DFT results

[rVV10] C4H12Br4FeAs (F-43m, cubic), at a pressure of 3 GPa: reciprocal of the direction-averaged inverse hole effective mass = 0.795 m_e, maximum local spin moment = 3.626 μB
[HSE06] manganese mononitride (I4/mmm, tetragonal), (001)-plane biaxial strain: -1%: D(E) averaged from about 0.4 eV below to about 0.4 eV above EF = 0.211 states/eV per atom, maximum local spin moment = 3.553 μB [lab value: unstrained MnN (θ, tetragonally distorted rocksalt, I4/mmm): ordered moment = 3.3 μB (for Mn, 298 K, neutron powder diffraction)]
[MACE-MPA-0 (machine-learned potential)] Al2YScO6 (P-3m1, trigonal): E_form = -3.38 eV atom⁻¹
[r2SCAN+D3(BJ)] SnSSe (Pm): energy difference ΔE with respect to the Pmn21 ordered configuration = 4.876 meV per atom
[r²SCAN] Nb2BaSrO6 (P4/mmm, tetragonal): E_form = -3.16 eV atom⁻¹
[r2SCAN0] B5AlN4P2 (R3, rhombohedral): photon energy at which the absorption coefficient reaches 10 μm⁻¹ = 5.070 eV, reflectivity R(λ = 589 nm) = 17.79 %, n(589 nm) = 2.459, imaginary refractive index (589 nm) = 0.000, n(193 nm) = 3.079, imaginary refractive index (193 nm) = 0.961
[r²SCAN] Na2ScRuO6 (P4/mmm), P4/mmm order with 33% unlike pairs (remark: doubtful): magnetization M = 0.07 Bohr magnetons per atom
[GAM] Sc8Si4TeSe3 (R-3m, rhombohedral): E_form = -0.60 eV atom⁻¹
[PBEsol] AlGa2N2P (P3m1, trigonal), at a pressure of 10 GPa: D(E) averaged from about 0.2 eV below to about 0.2 eV above EF = 0.114 states/eV per atom
[PBE0@PBE] GaInZn2MgO6 (Pm, monoclinic), +1.5% biaxial strain parallel to (001), zero out-of-plane strain (remark: doubtful: the step to a band edge, which was taken from another method's bands, may not hold here): theoretical band-gap energy = 3.32 eV
[PET-OMAD-S (machine-learned potential)] silver indium sulfide (Ama2, orthorhombic): average volume per atom = 24.0 Å3/atom [lab value: AgInS2 (R-3m): volume = 19.76 Å³/atom (diffraction)]
[r²SCAN] indium vanadate (I41/a, tetragonal), shear strain of +4.5% between the [100] and [001] directions: average electron effective mass = 1.16 m_e
[LAK] Ag2AuPd (P-3m1, trigonal): E_form = 0.11 eV atom⁻¹
[PET-OMat-S (machine-learned potential)] Al3Cu3Ag2Ni2 (Cm, monoclinic): lowest optical-branch frequency at the BZ center (negative for an imaginary mode) = 65.15 cm⁻¹
[PBEsol] SbSO (I4/mmm, tetragonal): D(E) averaged from about 0.2 eV below to about 0.2 eV above EF = 0.103 states/eV per atom
[LDA] AlIr (P213, cubic) (remark: doubtful: it includes the strain energy of another functional's geometry): E_form = -0.76 eV atom⁻¹ [lab value: AlIr (Pm-3m): formation enthalpy = -185.5 kJ/mol, or -0.9613 eV/atom (powder, direct synthesis calorimetry)]
[r²SCAN] Mn6SiGeC2 (I-42m, tetragonal), (001)-plane biaxial strain: +2%: magnetization M = 1.51 Bohr magnetons per atom
[MACE-MPA-0 (machine-learned potential)] TiIrGa (P63/mmc): C44 = 22.62 GPa, Poisson's ratio (Voigt–Reuss–Hill average) = 0.385, polycrystalline P-wave velocity = 4.327 km s⁻¹, vt (polycrystal) = 1.875 km s⁻¹, Debye temperature from elastic constants = 255.8 K
[PBEsol] Sn3Rh7 (C2/m, monoclinic), uniaxial strain ∥ [010]: +3%: D(E) averaged from about 0.2 eV below to about 0.2 eV above EF = 0.749 states/eV per atom, strain energy = 6.769 meV per atom, σ_uniaxial (tensile > 0) = 4.341 GPa
[r2SCAN+rVV10] BiInSe2 (R3m, rhombohedral), uniaxial [1-100] strain of +1.5%, laterally clamped: reciprocal of the direction-averaged inverse hole effective mass = 0.262 m_e, strain energy = 1.117 meV per atom, σ_uniaxial (tensile > 0) = 0.817 GPa
[PBEsol] LaAuSbBi (Pmm2, orthorhombic), uniaxial strain ∥ [001]: -2%: average volume per atom = 26.0 Å3/atom
[r²SCAN] In3S (Imm2, orthorhombic): theoretical band-gap energy = 0.00 eV
[PBEsol] Rb2TiWN4 (I-4), -1% biaxial strain in the (001) plane: average volume per atom = 18.1 Å3/atom
[PBEsol+SOC] Co2Ni3Mo (P-6m2, hexagonal): D(E) averaged from about 0.2 eV below to about 0.2 eV above EF = 1.128 states/eV per atom, maximum local spin moment = 1.659 μB, largest single-atom μ_orb (magnitude) = 0.075 μB